Simulation summary

Formula, Symmetry, System, Method, Remark, Result, experiment
B2 AlPd, Pm-3m, "Sc substituting for Al, 1 in 16", DFT-PBEsol, -, "cell length a 3.058 Å; ⟨dNN⟩ (dopant site, 8-fold coordination) 2.706 Å; atomic volume change ΔΩ/Ω0 1.495 %", -
Hf1 O4 V1, -, "(010) slab, film thickness ca. 13 Å, Miller indices {110} in the underlying tetragonal lattice, S substitution at the outermost O positions", DFT-PBEsol, -, net magnetic moment μ 0.17 μB per atom, -
A15 Mo3Pt, -, -, PET-OMat-S (machine-learned potential), -, longitudinal sound velocity vl (polycrystalline) 5.215 km/s; transverse elastic wave velocity in the polycrystal 2.432 km/s; elastic Debye temperature θD 325.9 K, -
Ga2NP, P3m1, "(11-20) surface, 3.6 Å film", DFT (LDA), -, ionization potential 5.57 eV, -
LaAu2, -, "(110) film, about 8 Å thick", DFT-r2SCAN, -, work function 3.34 eV, -
ordered GeS0.2Te0.8(0 1 0), #8, 6.1 Å thick layer, DFT (LDA), -, conduction band minimum below the vacuum level 4.43 eV, -
half-Heusler ZrCoBi(1 1 0), -, 8.8 Å thick layer, DFT-PBEsol, -, ionization potential 4.09 eV, -
Co2 Ni1 Si6(1 0 0), #71, 5.7 Å thick layer, DFT-r2SCAN, doubtful: it includes the strain energy of another functional's geometry, surface energy 1.88 J m-2, -
ordered Ge0.125Si0.875(0 1 0), #35, H-terminated 4.7 Å slab, GLLB-SC, -, calculated lowest direct band-gap energy E_dir 2.509 eV, -
C2 Ta1 Y1(11-20), #166, 6.5 Å thick layer, DFT-PBE, -, work function 3.03 eV, -
PdNiGaAs, Pmn21, "(100) surface, 5.2 Å film", r2SCAN+rVV10, -, work function 4.65 eV, -
alpha-TiO(1 0 0), #12, 12.3 Å thick layer, SevenNet-0 (machine-learned potential), -, surface energy 1.16 J m-2, -
ordered Ga0.5Al0.5N(11-20), #160, 9.4 Å thick layer, DFT-PBE, -, ionization potential 5.70 eV, -
monoclinic HfO2, P21/c, "N substituting for O (4-fold site), 12.5% N", DFT (LDA), -, calculated largest energy gap near the Fermi level 2.877 eV; calculated electronic gap between occupied and empty levels 0.000 eV, "undoped HfO2 (monoclinic, P21/c): band gap 5.7 eV"
Ge7 Si6 Sn1, #146, "Sn_Si^× (site 1 of 2), 28-atom simulation cell, with respect to the elemental phases", DFT (LDA), -, E_form 0.26 eV, -
P1 W1, #187, -, DFT-PBEsol, -, mean atomic volume 14.3 Å3/atom, P1 W1 (Pnma): volume 14.39 Å³/atom (diffraction)
sulvanite Cu3NbS4, #215, "Ti_Nb, 1 of 4 replaced", DFT-PBEsol, -, "cell length a 5.416 Å; ⟨dNN⟩ (dopant site, 4-fold coordination) 2.265 Å; atomic volume change ΔΩ/Ω0 -0.292 %", -
ordered Sn0.25Ge0.75Se, #221, -, r2SCAN+rVV10, -, mean atomic volume 23.1 Å3/atom, -
Se1 Te1 W1, #164, -, PBE+rVV10L, -, calculated lowest direct band-gap energy E_dir 1.369 eV, -
Ba2 O6 Sn1 Zr1, #123, "Va_O^× (next to 2 Sn), 30-site supercell", SCAN, -, calculated largest energy gap near the Fermi level 1.902 eV; calculated electronic gap between occupied and empty levels 1.902 eV, "undoped BaZr0.5Sn0.5O3 (alloy, Pm-3m): band gap 4.2 eV (UV-vis diffuse reflectance at room temperature)"
ZrMoTeO8, P3m1, -, DFT (LDA), doubtful, electron effective mass 4.30 m_e, -
CuAl5, Cmmm, "(100) surface, 5.9 Å film", DFT-PBEsol, -, mean NN distance 2.703 Å; slab thickness between the outermost nuclei 4.196 Å; shortest interatomic distance 2.556 Å, -
KFeF3, I4/mcm, "neutral K vacancy, 30-atom cell, from the pure elements", DFT-PBEsol, -, E_form 1.93 eV, -
epsilon-GaSe, -, "two-dimensional (2D) nanosheet, 2-layer", PET-OMAD-S+D3(BJ) (machine-learned potential), -, energy of cleavage 0.50 J m-2, -
O25 P6 Si5, #148, -, HSE06@PBE, -, calculated largest energy gap near the Fermi level 7.595 eV; calculated electronic gap between occupied and empty levels 7.595 eV, -
Ca1 Cd2 La1, -, "(110) slab, around 11 angstroms thick, outermost calcium swapped out for scandium", DFT-PBE, -, mean density of states in a window of roughly ±0.2 eV centred on EF 1.055 states/eV per atom, -
Mo1 N1 W1(1 0 0), #119, 8.5 Å thick layer, rSCAN, -, mean density of states in a window of roughly ±0.2 eV centred on EF 0.496 states/eV per atom, -
rutile (TiO2), -, "(1 0 0) surface, 4.6 Å thick layer", DFT-PBE, -, conduction band minimum below the vacuum level 4.65 eV, "TiO2 (rutile, P42/mnm): electron affinity 4 eV"
C1 Ge1 Si2, #160, -, PET-OMat-S (machine-learned potential), -, mean atomic volume 15.3 Å3/atom, -
Ag1 Ru1(11-20), #187, 8.1 Å thick layer, DFT-PBE, -, work function 4.32 eV, -
N3 Sc2 Y1, #164, "Y_Sc^×, 24-atom simulation cell, with respect to the elemental phases", DFT-PBEsol, -, E_form 0.74 eV, -
Ba2 O6 Pb1 Sn1(1 0 0), #87, 11.8 Å thick layer, DFT-PBEsol, -, ionization potential 5.97 eV, -